Calculated properties

formula; symmetry; functional; remark; result; experimental value
NaVSi2O6; C2/c; r2SCAN+U; -; "max. atomic moment 1.52 μB; magnetisation μ_0M 0.00 T; magnetic energy difference ΔE = E_other − E_FM (lowest-energy other order) -7 meV per magnetic atom"; -
MnNiSi; P4/nmm; r2SCAN+rVV10; -; "max. atomic moment 3.03 μB; magnetisation μ_0M 0.97 T; spin polarization ratio at the Fermi energy (absolute value) 43 %; magnetic energy difference ΔE = E_other − E_FM (lowest-energy other order) 115 meV per magnetic atom"; MnNiSi (Pnma): saturation moment per atom 0.773 μB (300 K, at 20 kOe)
MnGaO₂(OH)·H₂O; Pc; r2SCAN+U+rVV10; -; "max. atomic moment 4.15 μB; magnetisation μ_0M 0.00 T; magnetic energy difference ΔE = E_other − E_FM (lowest-energy other order) -10 meV per magnetic atom"; -
BaSrMn₂As₄; Amm2; r²SCAN; -; "max. atomic moment 3.97 μB; magnetisation μ_0M 0.00 T; magnetic energy difference ΔE = E_other − E_FM (lowest-energy other order) -435 meV per magnetic atom"; -
BaLaNiO₄; I4mm; r2SCAN+U; the magnetic order is undecided; "max. atomic moment 1.25 μB; magnetisation μ_0M 0.12 T; spin polarization ratio at the Fermi energy (absolute value) 100 %; magnetic energy difference ΔE = E_other − E_FM (lowest-energy other order) 0.0 meV per magnetic atom"; -
K₃NaFeCl₆; C2/m; r2SCAN+U+rVV10; -; "max. atomic moment 3.62 μB; magnetisation μ_0M 0.00 T; magnetic energy difference ΔE = E_other − E_FM (lowest-energy other order) -1 meV per magnetic atom"; -
Hg₄FeSe₅; Imm2; r²SCAN; -; "max. atomic moment 3.35 μB; magnetisation μ_0M 0.00 T; spin polarization ratio at the Fermi energy (absolute value) 0.0 %"; -
Li₂CrO₃; P1̄; r2SCAN+U; -; "max. atomic moment 1.55 μB; magnetisation μ_0M 0.00 T; magnetic energy difference ΔE = E_other − E_FM (lowest-energy other order) -34 meV per magnetic atom"; -
FeRuIr; P2/m; r²SCAN; -; "max. atomic moment 3.22 μB; magnetisation μ_0M 0.00 T; spin polarization ratio at the Fermi energy (absolute value) 0.0 %; magnetic energy difference ΔE = E_other − E_FM (lowest-energy other order) -173.7 meV per magnetic atom"; -
AgTi₂S₄; C2/m; r²SCAN; the magnetic order is undecided; "max. atomic moment 0.21 μB; magnetisation μ_0M 0.05 T; spin polarization ratio at the Fermi energy (absolute value) 37 %; magnetic energy difference ΔE = E_other − E_FM (lowest-energy other order) 1 meV per magnetic atom"; -
Na₃Ni₅O₁₀Br₂; P1; r2SCAN+rVV10; the magnetic order is undecided; "max. atomic moment 0.80 μB; magnetisation μ_0M 0.00 T; magnetic energy difference ΔE = E_other − E_FM (lowest-energy other order) 0.0 meV per magnetic atom"; -
FeCl3; C2/m; r2SCAN+rVV10; -; "max. atomic moment 3.78 μB; magnetisation μ_0M 0.00 T; magnetic energy difference ΔE = E_other − E_FM (lowest-energy other order) -16 meV per magnetic atom"; FeCl3 (R-3): ordered moment 4.3 μB (for Fe, 4.2 K, neutron diffraction)
K₅Co₃O₈; P1; r2SCAN+U; -; "max. atomic moment 2.90 μB; magnetisation μ_0M 0.00 T; magnetic energy difference ΔE = E_other − E_FM (lowest-energy other order) -140 meV per magnetic atom"; -
Gd₂ZnTe₄; Fd3̄m; r²SCAN; the magnetic order is undecided; "max. atomic moment 7.03 μB; magnetisation μ_0M 0.00 T; spin polarization ratio at the Fermi energy (absolute value) 0.0 %; magnetic energy difference ΔE = E_other − E_FM (lowest-energy other order) -1 meV per magnetic atom"; -
GdOs₃B; P6₃/mmc; r²SCAN; -; "max. atomic moment 7.08 μB; magnetisation μ_0M 0.99 T; spin polarization ratio at the Fermi energy (absolute value) 17 %; magnetic energy difference ΔE = E_other − E_FM (lowest-energy other order) 26 meV per magnetic atom"; -
Ni₂O(SO₄); I4₁/amd; r2SCAN+U; -; "max. atomic moment 1.69 μB; magnetisation μ_0M 0.00 T; magnetic energy difference ΔE = E_other − E_FM (lowest-energy other order) -2 meV per magnetic atom"; -
TlFeO₂; Ima2; r2SCAN+U; -; "max. atomic moment 3.69 μB; magnetisation μ_0M 0.00 T; magnetic energy difference ΔE = E_other − E_FM (lowest-energy other order) -304.1 meV per magnetic atom"; -
Ca₂Co₃O₈; R3̄m; r²SCAN; the magnetic order is undecided; "max. atomic moment 0.79 μB; magnetisation μ_0M 0.24 T; magnetic energy difference ΔE = E_other − E_FM (lowest-energy other order) -0.2 meV per magnetic atom"; -
K₃Ta₂Mo₂O₁₂; P4mm; r²SCAN; -; "max. atomic moment 0.09 μB; magnetisation μ_0M 0.01 T; spin polarization ratio at the Fermi energy (absolute value) 18 %; magnetic energy difference ΔE = E_other − E_FM (lowest-energy other order) 3 meV per magnetic atom"; -
Ce₄B₂Cl₅; Immm; r²SCAN; -; "max. atomic moment 0.99 μB; magnetisation μ_0M 0.00 T; spin polarization ratio at the Fermi energy (absolute value) 0.0 %; magnetic energy difference ΔE = E_other − E_FM (lowest-energy other order) -30 meV per magnetic atom"; -
LiCo2Se2; P-4m2; r²SCAN; the magnetic order is undecided; "max. atomic moment 2.22 μB; magnetisation μ_0M 0.00 T; spin polarization ratio at the Fermi energy (absolute value) 0.0 %; magnetic energy difference ΔE = E_other − E_FM (lowest-energy other order) -3 meV per magnetic atom"; -
Gd2AuAs2; P63/mmc; r²SCAN; -; "max. atomic moment 7.08 μB; magnetisation μ_0M 0.00 T; spin polarization ratio at the Fermi energy (absolute value) 0.0 %; magnetic energy difference ΔE = E_other − E_FM (lowest-energy other order) 0.0 meV per magnetic atom"; -
Fe₂UO₆; P3̄1m; r2SCAN+U; -; "max. atomic moment 3.98 μB; magnetisation μ_0M 0.00 T; magnetic energy difference ΔE = E_other − E_FM (lowest-energy other order) -3 meV per magnetic atom"; -
CuPdF₆; C2; r²SCAN; -; "max. atomic moment 0.80 μB; magnetisation μ_0M 0.13 T; magnetic energy difference ΔE = E_other − E_FM (lowest-energy other order) 7 meV per magnetic atom"; -
Cs₂MoI₆; Amm2; r2SCAN+rVV10; -; "max. atomic moment 2.22 μB; magnetisation μ_0M 0.00 T"; -
Fe₆InAlH₂; Fm3̄m; r²SCAN; -; "max. atomic moment 2.45 μB; magnetisation μ_0M 1.62 T; spin polarization ratio at the Fermi energy (absolute value) 10 %; magnetic energy difference ΔE = E_other − E_FM (lowest-energy other order) 146.7 meV per magnetic atom"; -
Ba₂Co₂As₂Cl; I4/mmm; r2SCAN+rVV10; the magnetic order is undecided; "max. atomic moment 1.11 μB; magnetisation μ_0M 0.00 T; spin polarization ratio at the Fermi energy (absolute value) 0.0 %; magnetic energy difference ΔE = E_other − E_FM (lowest-energy other order) -4 meV per magnetic atom"; -
RbCuHgF₆; F4̄3m; HSE; -; "max. atomic moment 1.27 μB; magnetisation μ_0M 0.00 T; magnetic energy difference ΔE = E_other − E_FM (lowest-energy other order) -28 meV per magnetic atom"; -
SrLuCuCoO5; P4mm; r²SCAN; -; "max. atomic moment 2.57 μB; magnetisation μ_0M 0.00 T; magnetic energy difference ΔE = E_other − E_FM (lowest-energy other order) -193 meV per magnetic atom"; -
FeCrO₂(OH)₂; P2₁; r2SCAN+U; -; "max. atomic moment 3.92 μB; magnetisation μ_0M 0.00 T; magnetic energy difference ΔE = E_other − E_FM (lowest-energy other order) -107 meV per magnetic atom"; -
Co2Mn2TeSe3; P-3m1; r2SCAN+rVV10; the magnetic order is undecided; "max. atomic moment 4.21 μB; magnetisation μ_0M 0.79 T; spin polarization ratio at the Fermi energy (absolute value) 100 %; magnetic energy difference ΔE = E_other − E_FM (lowest-energy other order) -3 meV per magnetic atom"; -
Ba₂SrFe₂O₆; I4/mmm; r²SCAN; -; "max. atomic moment 3.60 μB; magnetisation μ_0M 0.00 T; magnetic energy difference ΔE = E_other − E_FM (lowest-energy other order) -244.4 meV per magnetic atom"; -